DFT results

At the PET-MAD-S 1.6 (machine-learned potential) level, β-Sn3N4 (remark: without LO-TO splitting) shows a top zone-centre optical mode of 755 cm⁻¹.
At the SevenNet-0 (machine-learned potential) level, SnVS4 (space group Cmmm) (remark: without LO-TO splitting) shows a top zone-centre optical mode of 328 cm⁻¹.
At the rigid-ion Morse (force field) level, Sc2O3 (space group R-3c) (-3% axial strain along [1-100] at fixed cross-section) (remark: without LO-TO splitting) shows a top zone-centre optical mode of 800 cm⁻¹. In experiments on unstrained Sc2O3 (Ia-3), the highest zone-centre phonon is 669 cm⁻¹ (powder, Raman).
At the CHGNet 0.3.0 (machine-learned potential) level, CdAs2 (space group I4_122) (biaxially strained by +3% in the (001) plane) (remark: without LO-TO splitting) shows a top zone-centre optical mode of 194 cm⁻¹.
According to MACE-MPA-0 (machine-learned potential), hcp Pd (remark: without LO-TO splitting) has a top zone-centre optical mode of 193 cm⁻¹.
At the SevenNet-l3i5 (machine-learned potential) level, AlRuSc2O6 (space group P4/mmm) (remark: without LO-TO splitting) shows a top zone-centre optical mode of 956 cm⁻¹.
According to r²SCAN, Nb2TaC3 (space group Immm) (biaxially strained by +1% in the (001) plane) (remark: without LO-TO splitting) has a top zone-centre optical mode of 636 cm⁻¹.
At the SevenNet-0+D3(BJ) (machine-learned potential) level, TiZrS2Se2 (space group P3m1) (biaxially strained by -3% in the (0001) plane) (remark: without LO-TO splitting) shows a top zone-centre optical mode of 358 cm⁻¹.
At the PET-OMAD-S (machine-learned potential) level, Ga2PAs (space group P-4m2) (on the lattice of In2PAs) (remark: without LO-TO splitting) shows a top zone-centre optical mode of 261 cm⁻¹.
According to PBE, ordered AlP0.5Sb0.5 (space group R3m) (remark: without LO-TO splitting) has a top zone-centre optical mode of 404 cm⁻¹.
At the SevenNet-l3i5 (machine-learned potential) level, AlMgSi (space group P4/nmm) (remark: without LO-TO splitting) shows a top zone-centre optical mode of 231 cm⁻¹.
According to PBEsol, ordered Sc0.5In0.5N (space group P4/mmm) (uniaxial strain ε = +1.2% along [110]) (remark: without LO-TO splitting) has a top zone-centre optical mode of 513 cm⁻¹.